According to r²SCAN, rhombohedral BiAlO3 (space group R3c, no. 161) ((11-20) in-plane biaxial strain of +2.4%) has a unit cell dimension a of 5.457 Å, a unit-cell parameter c of 13.68 Å, a ρ of 8.160 g cm⁻³, an average distance from each atom to its closest neighbor of 1.949 Å, a minimum distance from Al to its nearest neighbors of 1.869 Å and a largest Al–ligand distance in the first coordination shell of 2.055 Å. Experimentally, unstrained BiAlO3 (R3c) has a = 5.375, c = 13.391 Å (powder). Experimentally, unstrained BiAlO3 (perovskite, R3c) has a density of 8.201 g/cm³ (from unit-cell volume).

According to PBEsol, wurtzite beryllium sulphide has an average volume per atom of 14.2 Å^3/atom.

At the HISS level, NaRuF6 (space group R-3) (remark: doubtful: it relaxed to a cell whose proportions differ from the given one's by over 8%) shows a net spin moment of 0.38 Bohr magnetons per atom.

At the r²SCAN level, trigonal LN shows an average volume per atom of 10.6 Å^3/atom. In experiments on it, the volume is 10.55 Å³/atom (diffraction).

According to LDA, ScRhNiIn (space group Imm2) has a DOS near E_F (about ±0.4 eV) of 0.643 states/eV per atom.

According to SG4, SrCaPtCu (space group F-43m) has a lowest zone-center optical phonon frequency (negative if imaginary) of 58.73 1/cm.

According to MACE-MPA-0 (machine-learned potential), Heusler MnCo2Si ((110) in-plane biaxial strain of +1.5%) has an average volume per atom of 11.2 Å^3/atom. Experiment gives unstrained MnCo2Si (Fm-3m) a volume of 11.09 Å³/atom (diffraction).

At the optB88-vdW level, MgPt2In (space group I4/mmm, no. 139) (remark: without LO-TO splitting) shows an ω_max(Γ) of 279 1/cm.

According to PET-MAD-S 1.6 (machine-learned potential), ordered Rb0.5Na0.5MgP (space group P4mm, no. 99) has a lowest zone-center optical phonon frequency (negative if imaginary) of 84.37 1/cm.

At the HISS level, Mn3Pb (space group Pm-3m, no. 221) (remark: not the ground state; without LO-TO splitting) shows an ω_max(Γ) of 174 1/cm.

According to r²SCAN, LaGeNO2 (space group Imma, no. 74) has a CBM effective mass of 0.64 m_e.

According to optB86b-vdW, LaCu2Si3 (space group P6/mmm, no. 191) has an average volume per atom of 16.2 Å^3/atom.